GGA-PBE run on Hf2NbN2 [I4/mmm] finished: net magnetic moment μ = 0.00 Bohr magnetons per atom
HSE run on Li9(CN2)4(N3) [I-4] finished: calculated VBM–CBM gap = 5.01 eV
GGA-PBE run on SrNi3O4 [Pm-3n] finished: net magnetic moment μ = 0.01 Bohr magnetons per atom
r2SCAN+rVV10 run on Ba3HgSn2 [Pmn2_1] finished: bulk modulus B = 24 GPa
r2SCAN+U run on Li3YMo2O6 [C2/m] finished: ΔEf = -2.42 eV/atom
r²SCAN run on LiSc2Mg3Pt2 [P-4m2] finished: ΔEf = -0.68 eV/atom
r²SCAN run on KY(CO3)2 [C2/c] finished: calculated minimum direct energy gap = 4.89 eV
r²SCAN run on WCrPt2 [Pmm2] finished: ΔEf = -0.26 eV/atom
r2SCAN+rVV10 run on KSb [P2_1/c] finished: modulus of rigidity (G) = 8 GPa, Young's modulus = 21 GPa
HSE run on Li2SrCaF6 [Cm] finished: calculated minimum direct energy gap = 9.47 eV, density = 3.69 g/cm³, ΔE vs. competing phases = 75 meV/atom
r²SCAN run on NaPd8 [I4/mmm] finished: ΔEf = 0.00 eV/atom
r2SCAN+rVV10 run on CsSn2Br5 [I4/mcm] finished: volume per atom = 33.8 Å^3/atom; vs lab value: volume = 34.36 Å³/atom (diffraction)
GGA-PBE run on CePt3B [P4mm] finished: volume per atom = 16.5 Å^3/atom
r2SCAN+rVV10 run on CsInBiSb [C2/m] finished: modulus of rigidity (G) = 7 GPa, Young's modulus = 18 GPa
r2SCAN+U run on CaZr(BO3)2 [R-3] finished: ΔEf = -3.26 eV/atom
r²SCAN run on ScMnNi4 [Cmmm] finished: calculated VBM–CBM gap = 0.00 eV
GGA-PBE run on L12 TaRh3 finished: net magnetic moment μ = 0.00 Bohr magnetons per atom
GGA-PBE run on LaCrS3 [Pnma] finished: maximum atomic magnetic moment μ_max = 2.57 Bohr magnetons, μ0M = 0.00 T, min(E_non-FM) − EFM = -10 meV per magnetic atom
r²SCAN run on BaAl2O(BO3)2 [Cm], spin-unpolarized finished: modulus of rigidity (G) = 27 GPa, Young's modulus = 70 GPa
r2SCAN+rVV10 run on CsSbTeSe [Pm] finished: ΔEf = -0.70 eV/atom
r²SCAN run on ZnMnSe2 [P3m1] finished: volume per atom = 23.9 Å^3/atom
r²SCAN run on LaPtCd [P-62m] finished: density = 10.39 g/cm³, ΔE vs. competing phases = -13 meV/atom, cohesive energy Ec = 4.51 eV/atom, density of states at the Fermi level = 0.75 per eV per atom
r2SCANh run on BaBe4O5 [C2] finished: calculated minimum direct energy gap = 5.79 eV, density = 4.20 g/cm³, ΔE vs. competing phases = 26 meV/atom
LDA run on UO3 [Pm-3m] finished: net magnetic moment μ = 0.00 Bohr magnetons per atom
r²SCAN run on LaH2F [Fm-3m] finished: volume per atom = 11.1 Å^3/atom
r2SCAN+U+rVV10 run on WMoCl6 [P-31c] finished: calculated minimum direct energy gap = 3.48 eV
r2SCAN+rVV10 run on RbAuTe [Pmma] finished: negative of the reaction energy for O2 uptake = 3.76 eV per molecule, first-step O2 uptake by mass = 3.9 %
PET-MAD, harmonic (on a structure that the potential relaxed and DFT didn't) run on K3TaSe6 [P1] finished: minimum optical mode frequency at Γ from a machine-learning force field (MLFF, imaginary modes negative) = 16 1/cm, MLIP highest zone-center phonon frequency without the non-analytical correction = 295 1/cm, minimum phonon frequency over cell-doubling q-points with a machine-learned interatomic potential (negative values denote imaginary frequencies) = 3 1/cm, MLIP minimum phonon frequency ω_min (negative if imaginary, otherwise 0) = 0 1/cm, highest phonon wavenumber calculated with a machine-learning force field = 297 1/cm, average phonon frequency from a machine-learning interatomic potential = 119 1/cm
r2SCAN+U run on FeP2O7 [C2] finished: ΔEf = -2.04 eV/atom
HSE06 with spin-orbit coupling run on CaAl2Si2-type BaCd2As2 [P-3m1] finished: difference between the direct and fundamental band gaps (HSE06+SOC) = 0.00 eV, spin–orbit lowering of the HSE06 gap Eg = 0.11 eV
r2SCAN+rVV10 run on KRh2PS [Pnma] finished: ΔEf = -0.73 eV/atom
r2SCAN+U+rVV10 run on MgZn2MnO4 [P3m1] finished: volume per atom = 12.1 Å^3/atom